compound; symmetry; system; functional; remark; result; measured
trigonal PbGaHf3B3; P321, No. 150; -; r2SCAN meta-GGA; -; bulk elastic modulus 142 GPa; -
BiMg2Sb3I4; R3m; -; HSE06+D3; -; total magnetic moment per atom 0.00 μ_B/atom; -
K2Sn2O3; I213; (110) surface; r2SCAN meta-GGA; may be polar; surface energy σ 0.56 J/m^2; -
tetragonal Ga2BeGeAs4; I-42m, No. 121; -; r2SCAN+rVV10; -; "shear modulus μ 53 GPa; E 128 GPa"; -
rhombohedral Zr5Hf2B4N4; R3m, No. 160; (0001) surface; r2SCAN meta-GGA; -; work function φ 4.57 eV; -
CoZnGa; P4/nmm; -; r2SCAN meta-GGA; -; atomic volume 12.7 Å^3/atom; -
monoclinic In4ZnCdLi4Se4S6; P21/m, No. 11; -; r2SCAN with spin-orbit coupling; -; "VB-edge spin splitting Δv from r2SCAN 0.000 meV; coefficient of the k-linear term in the valence-band-edge spin splitting calculated with r2SCAN 0.00 eV Å; Rashba contribution to the spin texture at the valence band edge (r2SCAN) 0.00 %; spin splitting at the bottom of the conduction band with the r2SCAN meta-GGA 0.000 meV; CBM k-linear spin-splitting strength (r2SCAN+SOC) 0.00 eV Å"; -
KNb3O8; Cmcm; -; HSE06 hybrid DFT; -; "theoretical Eg^dir 4.35 eV; theoretical band-gap energy (incl. SOC) 4.20 eV; mass density 4.06 g cm⁻³; energy relative to competing phases -7 meV per atom"; optical gap = 3.7 eV (at an unstated temperature, on a powder)